DFT results

[MACE-MPA-0 (machine-learned potential)] CsRbThSnS4 (#10): volume per atom = 31.5 A^3/atom
[GFN1-xTB (tight binding)] B3N2P (#21), at a pressure of 3 GPa: volume per atom = 7.7 A^3/atom
[vdW-DF3-opt2] ScIr2NiB (#123): volume per atom = 13.2 A^3/atom
[AM05] TaAu4 (#87): volume per atom = 16.8 A^3/atom
[MACE-MPA-0 (machine-learned potential)] CdHg2ZnTe4 (#38): volume per atom = 35.1 A^3/atom
[DFT (r2SCAN)] LiO (P42/mnm), +1.6% uniaxial strain along [100]: volume per atom = 9.6 A^3/atom [measured: unstrained LiO (P63/mmc): volume 8.47 Å³/atom (diffraction)]
[PET-OMAD-S (machine-learned potential)] Pb2Sn2Te2SSe (#8): volume per atom = 29.0 A^3/atom
[DFT (r2SCAN)] IrGa (#62): volume per atom = 15.1 A^3/atom [measured: IrGa (Pm-3m): volume 13.55 Å³/atom (diffraction)]
[DFT-PBEsol] CsRb3K2As2 (P3m1), +1% uniaxial strain along [0001]: volume per atom = 40.6 A^3/atom
[PET-MAD-S 1.6+D3(BJ) (machine-learned potential)] As2OSeS (#1), biaxially strained by -2.4% in the (010) plane: volume per atom = 20.8 A^3/atom
[DFT (r2SCAN)] La5YAl2C2 (#139): volume per atom = 27.6 A^3/atom
[DFT-PBEsol] W7Cu (C2/m): volume per atom = 15.3 A^3/atom
[PET-OMAD-S (machine-learned potential)] In2Ga2AsSbP2 (#6): volume per atom = 25.3 A^3/atom
[rVV10] CdGeBr4 (#12): volume per atom = 29.7 A^3/atom
[DFT (LDA)] tetragonal LaVO4 (#141): volume per atom = 14.6 A^3/atom [measured: LaVO4 (P21/c): volume 13.91 Å³/atom (diffraction)]
[r²SCAN+SOC] In2BNAs2 (Cm): volume per atom = 18.6 A^3/atom
[MACE-MPA-0 (machine-learned potential)] AgTi (#187): volume per atom = 17.7 A^3/atom [measured: AgTi (P4/mmm): volume 17.17 Å³/atom (diffraction)]
[DFT (r2SCAN)] Ra3BaO4 (Cmmm): volume per atom = 23.0 A^3/atom
[DFT (r2SCAN)] Rb2HgGeSe4 (#121): volume per atom = 30.2 A^3/atom
[hybrid DFT (HSE06)] RbVOCl4 (#5): volume per atom = 28.2 A^3/atom
[BEEF-vdW] MnTe2 (#164): volume per atom = 27.5 A^3/atom [measured: MnTe2 (Pa-3): volume 27.89 Å³/atom (diffraction)]
[DFT (r2SCAN)] Hf2GaBi3 (P-4m2): volume per atom = 24.1 A^3/atom
[HSE03] HgAu2ZnGa (#156): volume per atom = 19.6 A^3/atom
[rVV10] SnO (#186): volume per atom = 19.9 A^3/atom [measured: SnO (P4/nmm): volume 18.13 Å³/atom (296 K, diffraction)]
[DFT-PBEsol] HfGe5N8 (F-43m): volume per atom = 10.6 A^3/atom
[SOGGA] Sr2MnSnO6 (#87): volume per atom = 12.0 A^3/atom
[DFT (r2SCAN)] HfRuCoGa (#216): volume per atom = 14.3 A^3/atom
[LAK] Li4OBr2 (#139), uniaxially strained by +0.75% along [110]: volume per atom = 15.4 A^3/atom
[r²SCAN+D3(BJ)-ATM] BiSbV2O8 (#3): volume per atom = 15.5 A^3/atom
[PET-OMAD-S (machine-learned potential)] AgAl7 (#2): volume per atom = 16.3 A^3/atom
[DFT-PBEsol] Zn5S2SeTe2 (#119): volume per atom = 23.1 A^3/atom
[PET-OMAD-S (machine-learned potential)] La2Br4ICl (Amm2), at 1 GPa (remark: doubtful: it relaxed to a cell whose proportions differ from the given one's by over 8%): volume per atom = 31.6 A^3/atom